* SnTe2S6 in Pa-3: r²SCAN+rVV10 cell volume per atom 27.9 Å³/atom
* CoAlF5 in Immm: r²SCAN+U crystal density 3.71 g cm⁻³, energy above the lowest-energy combination of other phases 41 meV atom⁻¹
* Ni3Ga3SnGe2 in P3m1: DFT (r2SCAN) εd of occupied Ni states -2.39 eV
* CoBe2B2 in Immm: DFT (r2SCAN) crystal density 4.42 g cm⁻³, E_coh per atom 4.95 eV per atom, DOS at the Fermi level 0.23 per eV per atom
* CsPtUNSe in P4/nmm: DFT-PBE cell volume per atom 24.1 Å³/atom
* Ba2InSbSe5 in Cmc21: DFT (r2SCAN) net magnetization 0.00 Bohr magnetons per atom
* La4Zn2Sb5As3 in Pmm2: r²SCAN+rVV10 cell volume per atom 26.5 Å³/atom
* γ-Si3N4 in Fd-3m: DFT-PBE G-modulus 247.5 GPa, Young's modulus of elasticity 579 GPa [measured: shear modulus 148 GPa (γ, spinel, nanoindentation), Young's modulus 583.8 GPa (cubic spinel (gamma), ceramic, Brillouin scattering)]
* P2NBr7 in C2: hybrid DFT (HSE06) calculated bandgap energy 2.42 eV
* Cs2(N3)Br in I4/mmm: hybrid DFT (HSE06) calculated direct band gap 5.35 eV
* Li2IrO4 in P2/c: DFT (r2SCAN) calculated direct band gap 0.83 eV
* PtI3 in C2/c: hybrid DFT (HSE06) calculated bandgap energy 1.01 eV
* FeCr3S6 in P-1: r²SCAN, by a search for non-collinear orders total magnetic moment allowing for noncollinear order 4.00 μB per formula unit
* LiSrVO4 in P2_1: r²SCAN+rVV10 net magnetization 0.00 Bohr magnetons per atom
* TlF-I: hybrid DFT (HSE06) calculated direct band gap 3.72 eV
* Tl2PdBr6 in Fm-3m: hybrid DFT (HSE06) calculated direct band gap 1.17 eV